Simulation summary

- tetragonal potassium barium tantalum oxide K₂BaTa₂O₇ in #139, in the unit cell of K₂SrTa₂O₇: DFT-PBEsol calculated VBM–CBM gap 2.10 eV
- rhombohedral Co1 Ge2 Si2 Ti1 in #160: DFT-PBEsol (ρλ)_ab 18.49 10⁻¹⁶ Ω m², ρ0λ along c 16.06 10⁻¹⁶ Ω m², Poisson's ratio (Voigt–Reuss–Hill average) 0.283, longitudinal sound velocity vl (polycrystalline) 6.328 km s⁻¹, S-wave velocity of the polycrystalline material 3.481 km s⁻¹, elastic-constant Debye temperature TD 467.0 K
- rhombohedral LaFeO3 in R-3c: revTPSS average DOS within approximately ±0.2 eV of the Fermi level 0.463 states/eV per atom, spin polarization near the Fermi level -50.27 %, max. atomic spin moment ms 3.421 μ_B [experiment: LaFeO3 (Pnma): ordered moment 4 μB (for Fe, 290 K, neutron powder diffraction)]
- RuRh2Ag in P3m1: DFT-r2SCAN lowest ω_opt(Γ) (< 0 if imaginary) 62.90 cm-1
- cubic TiRuAl₂ intermetallic in #216: PET-OMAD-S (machine-learned potential) polycrystalline shear modulus in the Voigt-Reuss-Hill approximation 44.60 GPa, Hill-averaged Young's modulus 122.1 GPa, c11 171.6 GPa, c12 145.8 GPa, c44 95.40 GPa, Poisson's ratio (Voigt–Reuss–Hill average) 0.368
- tetragonal hafnium silicide Hf₃Si₂ in #127, +1% isotropic strain within the (001) plane: WC average DOS within approximately ±0.2 eV of the Fermi level 0.727 states/eV per atom
- orthorhombic TaMoCoPt intermetallic in #47: SCAN+rVV10 atomic volume 14.1 Å³/atom
- orthorhombic Bi2 Se2 Te1 in #71: PET-OMAD-S+D3(BJ) (machine-learned potential) (remark: doubtful: it relaxed to a cell whose proportions differ from the given one's by over 8%) ΔHf -0.20 eV/atom [experiment: Bi2 Se2 Te1 (R-3m): formation enthalpy -128 kJ/mol]
- cubic NbAgCu₄ intermetallic in #216: WC calculated VBM–CBM gap 0.00 eV
- hexagonal molybdenum ditelluride in #187: DFT (LDA) (remark: doubtful: it includes the strain energy of another functional's geometry) energy relative to the 2H phase 10.89 meV per atom
- tetragonal C2 N1 V1 Zr2 in #139, in the unit cell of Zr₂TaC₂N: DFT-r2SCAN average DOS within approximately ±0.2 eV of the Fermi level 0.422 states/eV per atom, spin polarization near the Fermi level 55.32 %, max. atomic spin moment ms 1.333 μ_B, intraband plasma frequency ωp (isotropic average) 3.960 eV, in-plane Drude plasma frequency 3.404 eV, c-axis Drude plasma frequency 4.886 eV
- HfPt2Cu in P4/mmm: DFT-r2SCAN ΔHf -0.78 eV/atom
- tetragonal copper cadmium titanium sulfide Cu₂CdTiS₄ in #121: AM05 lowest ω_opt(Γ) (< 0 if imaginary) 56.64 cm-1
- BiSb3SeTe5 in Cm: r2SCAN+D4 atomic volume 32.8 Å³/atom
- Ba4CdTe5 in I4/mmm, on the lattice of Ba4SrTe5: DFT-PBEsol (remark: without LO-TO splitting) top zone-centre optical mode 146 cm-1
- orthorhombic tantalum(V) nitride: DFT-PBEsol unit cell dimension a 3.878 Å, length of lattice vector b 10.21 Å, lattice parameter c 10.24 Å, density 10.04 g/cm³, average nearest-neighbor distance 1.993 Å [experiment: a = 3.886, b = 10.212, c = 10.262 Å (diffraction, on the paper's own axes), density 9.85 g/cm³]
- tetragonal ZrMoAl₆ intermetallic in #123: r2SCAN+rVV10 average DOS within approximately ±0.2 eV of the Fermi level 0.297 states/eV per atom
- cubic YHfIrZn intermetallic in #216: LAK ΔHf -0.61 eV/atom
- trigonal lanthanum aluminum silicide LaAlSi₂ in #164: optPBE-vdW average DOS within approximately ±0.2 eV of the Fermi level 0.331 states/eV per atom
- orthorhombic Lu3 O4 S3 Sc1 in #38: DFT-r2SCAN calculated VBM–CBM gap 2.19 eV
- zinc-blende ZnSe in F-43m, at 2 GPa: optB88-vdW (remark: without LO-TO splitting) top zone-centre optical mode 206 cm-1 [experiment: ZnSe (zinc blende, F-43m) at ambient pressure: highest zone-centre phonon 205 cm⁻¹ (powder, 300 K, Raman scattering)]
- rhombohedral Ba₂NiLi intermetallic in #160: PET-OMat-S (machine-learned potential) lowest ω_opt(Γ) (< 0 if imaginary) 41.90 cm-1
- orthorhombic TaW₄Mo intermetallic in #35: EAM (force field) lowest ω_opt(Γ) (< 0 if imaginary) 61.06 cm-1
- monoclinic O1 S1 Zn2 in #6: DFT-r2SCAN average electron effective mass 0.19 m₀
- tetragonal As1 Mg1 Na1 O4 in #82: DFT-HSE06 calculated VBM–CBM gap 5.80 eV
- rhombohedral magnesium cadmium telluride MgCd₄Te₅ in #160, uniaxial strain ε = +1.5% along [11̄00]: DFT-r2SCAN atomic volume 35.1 Å³/atom
- triclinic C4 Ge1 Pb2 Si2 Sn1 in #1, ε = +1% along [001], all other strain components zero: DFT-HSE06 lowest ω_opt(Γ) (< 0 if imaginary) 91.19 cm-1
- trigonal Hg1 S2 Te2 Zn3 in #156: DFT (LDA) ΔHf -0.42 eV/atom
- tetragonal hafnium aluminum selenide HfAlSe in #129: optPBE-vdW average DOS within approximately ±0.2 eV of the Fermi level 0.461 states/eV per atom
- tetragonal Sc₂NiAl₈ intermetallic in #123: optPBE-vdW atomic volume 16.8 Å³/atom
- vacancy-ordered double perovskite cesium zirconium bromide: rVV10 polycrystalline shear modulus in the Voigt-Reuss-Hill approximation 8.00 GPa, Hill-averaged Young's modulus 20.74 GPa, highest Gamma-point phonon wavenumber of the calculated cell 215.3 cm-1, Poisson's ratio (Voigt–Reuss–Hill average) 0.296, longitudinal sound velocity vl (polycrystalline) 2.502 km s⁻¹, S-wave velocity of the polycrystalline material 1.346 km s⁻¹
- Fr2LuInI6 in Fm-3m: r2SCAN+D4 ΔHf -1.64 eV/atom